Calculated properties

CuAl2-type NiTa$_{2}$ [I4/mcm]
functional: PBEsol
atomic volume: 15.2 Å^3/atom
experimental value: volume = 15.55 Å³/atom (diffraction)

Ga2TeSe [R3m]
functional: HSE06@PBE
calculated direct band gap: 0.743 eV
experimental value: GaTe0.5Se0.5 (alloy, monoclinic, C2/m): band gap = 1.8 eV (nanostructure, photoluminescence)